| compound | symmetry | case | functional | remark | result | experimental value |
|---|---|---|---|---|---|---|
| SiSe2 | P-3m1 | - | vdW-DF-C09 | - | volume 21.3 Å³ per atom | SiSe2 (Ibam): volume 28.28 Å³/atom (diffraction) |
| AlMoTi2 | P42/mmc | - | PET-OMAD-S (machine-learned potential) | without LO-TO splitting | ω_max(Γ) 327 1/cm | - |
| CsBrF6 | R-3m | (11-20) plane strained biaxially by +1.5% | r2SCAN | - | lowest optical phonon frequency at Γ (imaginary shown as negative) 33.47 1/cm | - |
| 1T-PdSe2 | P-3m1 | under +2.25% shear between [0001] and [1-100] | HISS | - | lowest optical phonon frequency at Γ (imaginary shown as negative) 159.9 1/cm | - |